1. BaSi6N8 in Imm2, +1.8% shear strain between [001] and [010]: HSE06@PBE calculated lowest direct band-gap energy E_dir 5.003 eV
2. In₄P₃As in Amm2: DFT-PBEsol calculated lowest direct band-gap energy E_dir 0.419 eV
3. Ga₂PAs in Cm, uniaxial strain ∥ [001]: +0.8%: DFT-PBEsol calculated lowest direct band-gap energy E_dir 0.869 eV; vs experiment: GaP0.5As0.5 (alloy, F-43m): smallest direct gap = 2.04 eV (polycrystal, 1e+17 carriers per cm³, 300 K, electroreflectance)
4. Na₄SnS₄ (sodium orthothiostannate) in P4̄2₁c, uniaxial strain ∥ [110]: -1%: DFT-PBE calculated lowest direct band-gap energy E_dir 2.077 eV
5. Al₇InN₈ in P3m1: HSE06@PBE calculated lowest direct band-gap energy E_dir 2.482 eV
6. MgSn₂Cd₃O₆ in P4mm: DFT-r2SCAN calculated lowest direct band-gap energy E_dir 0.826 eV
7. β-bismuth(I) iodide: r2SCAN+D4 calculated lowest direct band-gap energy E_dir 0.986 eV; vs experiment: band gap = 0.12 eV (at 316 K, by angle-resolved photoemission, on a single crystal)
8. wurtzite aluminium nitride in P6₃mc, under biaxial strain of +0.8% in the (112̄0) plane: PBE0@PBE calculated lowest direct band-gap energy E_dir 6.095 eV; vs experiment: unstrained AlN (wurtzite, P63mc): band gap = 6.2 eV (298 K)
9. TiSiC₂ in P6₃mc, uniaxial strain ∥ [0001]: -0.8%: DFT-PBEsol calculated lowest direct band-gap energy E_dir 0.998 eV
10. Zr₂HfSiO₈ in Amm2: PW91 calculated lowest direct band-gap energy E_dir 3.609 eV
11. Be₂CdN₂ in P3̄m1: GW (G₀W₀@LDA) calculated lowest direct band-gap energy E_dir 2.785 eV
12. Ga4PAs3 in R3m, +1% biaxial strain in the (0001) plane: PBE0 calculated lowest direct band-gap energy E_dir 1.701 eV; vs experiment: Ga4PAs3 (alloy, F-43m): band gap = 1.72 eV (film, photoluminescence)